First-principles data

In experiments on unstrained As2O3 (monoclinic, P21/c), the band gap is 4.0 eV. We ran r2SCAN+D3(BJ) on rhombohedral arsenic trioxide (As2O3) (space group R3m, #160) (-1% strain applied along the [1-100] axis) and found that its calculated smallest direct gap is 3.762 eV.
We ran HSE on monoclinic Al7 Co1 Mo1 Ru2 (space group Cm, #8) and found that its calculated band gap is 0.00 eV.
When trigonal Mg4 O9 Ta2 (space group P3, #143) is calculated with SevenNet-l3i5 (machine-learned potential), the elastic Debye temperature is 386.6 K.
When orthorhombic rubidium oxide (Rb2O) (space group Pnma, #62) (keeping the K2O lattice) is calculated with HSE, the calculated band gap is 4.33 eV.
We ran EV93 on orthorhombic Cu5 W1 (space group Amm2, #38) (biaxially strained by -4.5% in the (100) plane, cell otherwise fixed) and found that its density of states within about 0.2 eV of the Fermi level is 0.491 states/eV per atom.
When AgZr3C2 (space group P63/mmc) is calculated with PET-OMat-S (machine-learned potential) (remark: without LO-TO splitting), the highest zone-center phonon frequency is 563 cm⁻¹.
We ran r²SCAN on orthorhombic Ba4 O8 Ru1 Ti1 (space group Cmmm, #65) and found that its formation energy is -2.84 eV per atom.
When tetragonal Co1 Fe4 Ni15 (space group P4/mmm, #123) (at 3 GPa) is calculated with EAM (force field), the volume is 10.9 Å³ per atom.
When tetragonal Co1 N1 Rh1 Sr2 (space group P4/mmm, #123) is calculated with MS0 (remark: doubtful: the cell isn't fully relaxed), the net magnetic moment is 0.46 μB per atom.
When NiAg5In4 (space group C2/m) is calculated with r²SCAN, the volume is 20.6 Å³ per atom.
When cubic Ba1 In3 (space group Pm-3m, #221) is calculated with GGA-PBEsol (remark: doubtful), the mean Fermi velocity is 6.708 10⁵ m/s.
When Mn2Se3 (space group P21/m) is calculated with LDA, the net magnetic moment is 1.46 μB per atom.
Experiment gives unstrained Ca2NiN2 (I4/mmm) a volume of 15.56 Å³/atom (297 K, diffraction). When Ca2NiN2 (space group C2/m) (+0.5% uniaxial strain along [010]) is calculated with r²SCAN, the volume is 15.1 Å³ per atom.
When cubic As3 Pb1 V12 (space group Fm-3, #202) (keeping the V12GeAs3 lattice) is calculated with GGA-PBEsol, the density of states within about 0.4 eV of the Fermi level is 0.857 states/eV per atom.
When monoclinic Rh7 Sn3 (space group C2/m, #12) (at 3 GPa) is calculated with r²SCAN, the longest distance from Rh to its first shell of neighbours is 2.911 Å and the change in volume is -1.390 %.
When Cd2HgSe2Te (space group P3m1) is calculated with Stillinger-Weber (force field), the volume is 29.6 Å³ per atom.
We ran r2SCANh on monoclinic Al4 As8 Ga3 In1 (space group C2, #5) (at 3 GPa) and found that its calculated smallest direct gap is 1.850 eV.
When SiS2 (space group P6322) is calculated with r2SCAN+rVV10, the hole mass (harmonic mean over directions) is 0.812 m_e.
We ran PET-OMAD-S+D3(BJ) (machine-learned potential) on cubic P4 Sn3 (space group P-43m, #215) and found that its volume is 23.2 Å³ per atom.
When tetragonal Ge1 Hf2 O8 Si1 (space group P-4m2, #115) (+0.5% biaxial strain parallel to (001)) is calculated with GGA-PBEsol, the strain normal to the (001) plane is -0.508 %.
We ran r²SCAN on tetragonal Ag1 Au2 Sb1 (space group P4/mmm, #123) and found that its density is 13.23 g/cm³, its mean distance to the nearest neighbour is 2.863 Å, its lattice constant a is 3.666 Å, its lattice constant c is 5.823 Å and its mean distance from the Ag site to its 8 nearest neighbours is 2.940 Å.
When tetragonal Al3 Au4 La1 (space group P4/mmm, #123) is calculated with PET-OMAD-S (machine-learned potential) (remark: without LO-TO splitting), the highest zone-center phonon frequency is 376 cm⁻¹.
When trigonal Ag1 Co1 Ru1 (space group P3m1, #156) is calculated with PET-OMat-S (machine-learned potential), the shear modulus (Hill average) is 71.38 GPa, the Young's modulus (Hill average) is 185.9 GPa, the elastic constant C11 is 303.1 GPa, the elastic constant C12 is 122.0 GPa, the elastic constant C13 is 79.39 GPa and the elastic constant C33 is 256.3 GPa.
When rhombohedral Cu1 Nb4 Pt1 W2 (space group R-3m, #166) is calculated with GGA-PBEsol, the elastic constant C33 is 352.0 GPa, the elastic constant C44 is 45.34 GPa, the Poisson's ratio (Hill average) is 0.384, the longitudinal speed of sound in a polycrystal is 4.856 km/s, the transverse speed of sound in a polycrystal is 2.106 km/s and the elastic Debye temperature is 280.2 K.